HfN₃TaV [No. 156] by DFT-PBE => formation energy -1.17 eV/atom
rutile NbO2 [P42/mnm] by DFT-PBEsol => density of states within about 0.2 eV of the Fermi level 0.511 states/eV per atom
2H-AsIn, biaxially strained by -1% in the (112̄0) plane by DFT (LDA) => energy relative to the unstrained cell 1.827 meV/atom, mean in-plane stress, positive in tension -1.077 GPa
Ge₅Si₄Sn [No. 8], uniaxial [001] strain of -1% by SevenNet-0 (machine-learned potential) => energy relative to the unstrained cell 0.530 meV/atom, uniaxial stress, positive in tension -0.729 GPa
monoclinic Br₆K₂Sn by PET-MAD-S 1.6 (machine-learned potential) => formation energy -1.50 eV/atom [measured: formation enthalpy -1214 kJ/mol (at 298 K, by solution calorimetry)]
NaLaTi2O6 [Fm-3m] by rSCAN (remark: doubtful) => hole mass (harmonic mean over directions) 1.329 m_e
Sn2Ge3SiN8 [Cm] by DFT-PBEsol (remark: doubtful) => static dielectric constant 17.0
Ge3Si5 [Amm2], -2.4% uniaxial strain along [010], other dimensions held by HSE06@PBE => calculated smallest direct gap 0.894 eV
GaIn₂P₃ [No. 156] by MS2 (remark: doubtful: it includes the strain energy of another functional's geometry) => formation energy -0.27 eV/atom
IPW [No. 187] by PBE+D3(BJ) => density of states within about 0.2 eV of the Fermi level 0.558 states/eV per atom
GaN [No. 194] by DFT (LDA) => volume 15.3 Å³/atom [measured: GaN (P63mc): volume 11.52 Å³/atom (diffraction)]
CuCoNbO4 [P4122] by PBE+U => volume 12.8 Å³/atom
D022 Ni₃V [No. 139], under an applied pressure of 1.5 GPa by DFT (LDA) => volume 10.4 Å³/atom [measured: Ni3V (I4/mmm) at ambient pressure: volume 11.31 Å³/atom (diffraction)]
Al4N3As [Pmm2] by DFT (r2SCAN) => calculated band gap 0.00 eV
Co₄Fe₃Pd₅ [No. 47], constrained to the Fe₃Co₄Ni₅ lattice by optB86b-vdW => magnetic moment 1.34 μB/atom
C₄Nb₂TaW [No. 25], biaxially strained by +4.5% in the (001) plane by DFT-PBEsol => longest distance from C to its first shell of neighbours 2.315 Å, strain normal to the (001) plane -2.896 %